Calculated properties

With r2SCAN meta-GGA, we obtain for YInWO6 (P42nm) (remark: without LO-TO splitting) a highest optical phonon frequency at Γ of 844 cm-1.
Calculations on Co2UP2 (P4/nmm) with r2SCAN meta-GGA (remark: without LO-TO splitting) yield a highest optical phonon frequency at Γ of 400 cm-1.
With r2SCAN meta-GGA, we obtain for sodalite-type Li4Be3P3O12Cl (remark: without LO-TO splitting) a highest optical phonon frequency at Γ of 1158 cm-1.
Calculations on TaAs (I41md) with r2SCAN meta-GGA (remark: without LO-TO splitting) yield a highest optical phonon frequency at Γ of 259 cm-1. Measurements on it find a highest zone-centre phonon of 261 cm⁻¹ (at room temperature, by polarised Raman scattering, on a single crystal).
With r2SCAN+U, we obtain for V3NiO8 (P1) (remark: without LO-TO splitting) a highest optical phonon frequency at Γ of 1003 cm-1.
Calculations on skutterudite Ir2Sn3Te3 (R-3) with r2SCAN+rVV10 (remark: without LO-TO splitting) yield a highest optical phonon frequency at Γ of 230 cm-1.
Calculations on LaSe2O6 (C2/c) with r2SCAN meta-GGA (remark: has imaginary modes; without LO-TO splitting) yield a highest optical phonon frequency at Γ of 810 cm-1.
Calculations on Al2NiCl8 (C2/c) with r2SCAN+U+rVV10 (remark: without LO-TO splitting) yield a highest optical phonon frequency at Γ of 549 cm-1.
With r2SCAN meta-GGA, we obtain for YGaSi (Imma) (remark: without LO-TO splitting) a highest optical phonon frequency at Γ of 429 cm-1.
With r2SCAN+U, we obtain for Ba2CoF6 (Cmce) (remark: without LO-TO splitting) a highest optical phonon frequency at Γ of 440 cm-1.
With r2SCAN+rVV10, we obtain for CrP2S6 (R3) (remark: without LO-TO splitting) a highest optical phonon frequency at Γ of 560 cm-1.
Calculations on Mn2CoO4 (I41/amd) with r2SCAN+U (remark: without LO-TO splitting) yield a highest optical phonon frequency at Γ of 659 cm-1.
Calculations on CaGeO3 perovskite (Pnma) with r2SCAN meta-GGA (remark: without LO-TO splitting) yield a highest optical phonon frequency at Γ of 793 cm-1.
Calculations on AuSbSe (C2/c) with r2SCAN+rVV10 (remark: without LO-TO splitting) yield a highest optical phonon frequency at Γ of 200 cm-1.
Calculations on La2ZnPtO6 (P21/c) with r2SCAN meta-GGA (remark: without LO-TO splitting) yield a highest optical phonon frequency at Γ of 638 cm-1.
Calculations on GaAgSiSe4 (I-4) with r2SCAN+rVV10 (remark: without LO-TO splitting) yield a highest optical phonon frequency at Γ of 416 cm-1.
With r2SCAN+U, we obtain for CrMg2BiO6 (Cmcm) (remark: has imaginary modes; without LO-TO splitting) a highest optical phonon frequency at Γ of 942 cm-1.
Calculations on SrHfP2O8 (C2/c) with r2SCAN meta-GGA (remark: without LO-TO splitting) yield a highest optical phonon frequency at Γ of 1204 cm-1.
Calculations on IrLi8O6 (R-3) with r2SCAN meta-GGA (remark: has imaginary modes; without LO-TO splitting) yield a highest optical phonon frequency at Γ of 671 cm-1.
Calculations on TeSe4 (Cc) with r2SCAN+rVV10 (remark: without LO-TO splitting) yield a highest optical phonon frequency at Γ of 280 cm-1.
Calculations on WC-type MoN with r2SCAN meta-GGA (remark: without LO-TO splitting) yield a highest optical phonon frequency at Γ of 499 cm-1.
With r2SCAN meta-GGA, we obtain for tetragonal As2O5 (remark: without LO-TO splitting) a highest optical phonon frequency at Γ of 969 cm-1.
With r2SCAN meta-GGA, we obtain for Ba3P14 (P21/c) (remark: without LO-TO splitting) a highest optical phonon frequency at Γ of 466 cm-1.
Calculations on Bi7Ta3O18 (C2/m) with r2SCAN meta-GGA (remark: has imaginary modes; without LO-TO splitting) yield a highest optical phonon frequency at Γ of 912 cm-1.